DFT results

Sr₂Ca₂NF₅ in Immm by a hybrid's calculation of manganese's light (HSE06 ΔSCF on r²SCAN+U's structure, scaled to measurement) => energy of Mn²⁺'s emission 1.486 eV
ZnHfN₂ in P3m1 by an optimally tuned hybrid (PBE-based, with a spin-orbit correction) => theoretical excess of the least direct gap over the band gap, by the optimally tuned hybrid 0.38 eV
RuGa₃₁Sb₈As₂₄ in Cm by r²SCAN+rVV10 => volume 23.9 Å³ per atom
NiPdSi2 in Pmc21 by DFT-PBEsol => shear modulus 75 GPa, Young's modulus 198 GPa
PuIn7 in Fm-3m, (111) surface by DFT-r2SCAN (remark: on the PuIn3 side of (111), C next to Pu, H to In and Pu) => barrier to splitting adsorbed CH4 in r2SCAN 1.47 eV, barrier to splitting gaseous CH4 in r2SCAN 1.194 eV, energy of CH4's fragments side by side in r2SCAN 0.68 eV, transition-state energy for splitting CH4 in r2SCAN 1.19 eV
spinel cadmium chromite by r²SCAN+U => density 5.81 g/cm³, energy above competing phases -42 meV/atom [observed: density 5.79 g/cm³ (cubic, 290 K)]
BaLa₃Te₄ in R3̄m by r²SCAN+rVV10 => bulk modulus 52 GPa
Rb₂MgSiTe₄ in I4̄2m by r²SCAN+rVV10 => volume 34.3 Å³ per atom
MnGa₂F₆ in C2/c by r²SCAN+U => energy of formation -2.68 eV per atom
Ba₁₆YZr₇O₃₂ in P4/mmm by r²SCAN0 => volume 16.9 Å³ per atom
Rb₂Zn₃F₈ in C2/m by r²SCAN+rVV10 => theoretical band gap 4.79 eV
Zr₃AlN in Cmcm by DFT-r2SCAN => volume 17.5 Å³ per atom
Ti₅Sn₅O₁₄ in P1 by r²SCAN+U+rVV10 => shear modulus 33 GPa, Young's modulus 84 GPa
(110) MgCd₃Te₄ surface in P4̄3m by DFT-r2SCAN => surface energy 0.30 J/m²
SnTeS in P2₁/c by r²SCAN+rVV10 => electrons' least distance to the next band, among the states near their edge 0.01 eV, electron mass in the lightest direction 0.49 mₑ, electron mass in the heaviest direction 1.18 mₑ, distance from the electrons' edge to the other spin's 0.00 eV, electrons' distance to the next band at their edge 0.10 eV, holes' least distance to the next band, among the states near their edge 0.11 eV
LiZr4Te8 in C2/m, (001) surface by DFT-r2SCAN => adsorption energy of whole N2 in r2SCAN -0.26 eV
(170) CaPtIn₂ surface in Cmcm by DFT-r2SCAN => work function 3.41 eV
CuBe₈Al₇Si₈N₂₄ in P1 by DFT-r2SCAN => net moment 0.00 μB per atom
Ir5Sn7 in I4mm by DFT-r2SCAN => shear modulus 68 GPa, Young's modulus 179 GPa
NbTe2 in P21/m, (001) surface by r²SCAN+rVV10 => surface energy 0.20 J/m²
DySbTe2Se in R3m by DFT-HSE06 (remark: 4f levels left out) => theoretical least direct gap 1.37 eV
SrLaAl₃O₇ in Cmm2 by r²SCAN+rVV10 => density 4.31 g/cm³, energy above competing phases 15 meV/atom, cohesive energy 6.60 eV/atom
Al2Hf5N3 in R-3m by DFT-r2SCAN => bulk modulus 181 GPa
(221) L12 HoAl₃ surface by DFT-r2SCAN => surface energy 1.24 J/m²
Hf₆N₅ in C2/m, B in an interstitial position by DFT-r2SCAN => binding energy of one added B atom 1.60 eV, volume that one added B atom takes up 5.1 Å³, change of the cell's net moment with one B atom added 0.00 μB
PdBi in Cmc2₁ by DFT-r2SCAN (remark: with spin-orbit coupling) => energy above competing phases 52 meV/atom
(112̄1) KPd₃Hg₂ surface in P6/mmm by DFT-r2SCAN => surface energy 0.84 J/m²
YMn₂GeC in Cmcm by DFT-r2SCAN => bulk modulus 98 GPa
BiTiNbO₆ in Pna2₁ by DFT-r2SCAN => bulk modulus 138 GPa
BaNb₂V₂O₁₁ in R3̄m by DFT-r2SCAN => density 3.96 g/cm³, energy above competing phases -17 meV/atom, cohesive energy 6.35 eV/atom
Li₂CaHfF₈ in I4̄ by DFT-HSE06 => theoretical band gap 9.47 eV
Mg8Cd23SiSe32 in P-42m by HSEsol => net moment 0.00 μB per atom